Computed values

When KHg$_{2}$Tl$_{2}$ [I4/mmm] is calculated with isotropic Eliashberg theory in PBEsol, the superconducting temperature by isotropic Eliashberg theory is 3.6 K.
When BaCaCdSb2 [Cmc21] is calculated with r2SCAN, the electronic permittivity is 10.56.
When Nb$_{2}$O$_{3}$BrCl$_{3}$ [Pna2$_{1}$] (without spin polarization) is calculated with r2SCAN, the density is 3.21 g/cm³ and the cohesive energy is 5.07 eV/atom.
When cubic BaSnO$_{3}$ is calculated with HSE06, the calculated least direct gap is 3.05 eV, the density is 7.21 g/cm³ and the energy above competing phases is -27 meV/atom. Experiment gives it a smallest direct gap of 3.57 eV (cubic perovskite, single crystal, 300 K, STEM-EELS) and a density of 7.24 g/cm³.
We ran r2SCAN on ScGaAl$_{3}$ [Cmmm] and found that its phonon-limited resistivity at 300 K along the best direction in r2SCAN is 9.25 μΩ cm, its ratio of the highest to the lowest resistivity by direction in r2SCAN is 1.96, its phonon-limited resistivity at 77 K by Ziman's formula in r2SCAN is 1.39 μΩ cm, its rise of the phonon-limited resistivity with temperature at 300 K in r2SCAN is 0.39 % per K, its Drude lifetime of the electrons at 300 K in r2SCAN is 15.3 fs and its plasma energy in r2SCAN is 5.00 eV.
We ran r²SCAN+rVV10 on PbLa$_{2}$S$_{4}$ [P222$_{1}$] (remark: without LO-TO splitting) and found that its highest zone-center phonon is 279 cm⁻¹.
When CuBe$_{3}$ [Fm-3m] is calculated with r²SCAN+rVV10, the magnetic moment is 0.00 μB per atom.
We ran PET-MAD, in a cluster expansion on structures that the potential relaxed and DFT didn't on Ba$_{3}$Pt$_{2}$Bi$_{2}$I [R-3m] (pair: Bi Pt) and found that its disordering temperature by a learned potential's cluster expansion is 2093 K, its temperature of full disorder by a learned potential's cluster expansion is 2235 K, its share of antisites at 1000 K by a learned potential's cluster expansion is 0.0 % and its ordering energy by a learned potential's cluster expansion is 84 meV per atom.